Simulation summary

Within HSE06@PBE, TlAlF4 (P4/mmm) is found to have a calculated bandgap energy of 5.4 eV.
Hf3Ge3N8 (#44) was studied in DFT (PBE), where its calculated bandgap energy equals 0.9 eV.
Within DFT (PBE), TaCu (#129) is found to have a calculated bandgap energy of 0.0 eV.
Within vdW-DF2, Ga4AsPSb2 (#115) (strained +3.38% in shear between [110] and [001]) is found to have a calculated bandgap energy of 0.0 eV.
cubic cadmium telluride (uniaxially strained by -0.8% along [001]) was studied in HSE06 hybrid DFT, where its calculated bandgap energy equals 1.4 eV. Experimentally, unstrained CdTe (F-43m) has a band gap of 1.44 eV (298 K).
Within DFT (PBE), Nb3Te4 (#176) is found to have a calculated bandgap energy of 0.0 eV. In the lab, it shows a band gap of 0 eV (Nb3Te4 type, a metal, no gap).
CsPdCl3 (#194) was studied in DFT (PBE), where its calculated bandgap energy equals 0.0 eV.
Within HSE06 hybrid DFT, Na4Br3Cl (Pm-3m) is found to have a calculated bandgap energy of 5.5 eV.
Mn2CoPd (P4/mmm) was studied in TPSS, where its calculated bandgap energy equals 0.0 eV.
stishovite (SiO2) (P42/mnm) was studied in HSE06@PBE, where its calculated bandgap energy equals 7.5 eV. In experiments on SiO2 (P42/mnm), the optical gap is 8.75 eV (single crystal, 290 K, optical absorption threshold).
Within WC, Sc5BN6 (#155) is found to have a calculated bandgap energy of 1.6 eV.
half-Heusler ScNiSb (#216) was studied in HSE06 hybrid DFT, where its calculated bandgap energy equals 0.4 eV. In the lab, ScNiSb (F-43m) shows a band gap of 0.38 eV (Arrhenius fit of resistivity).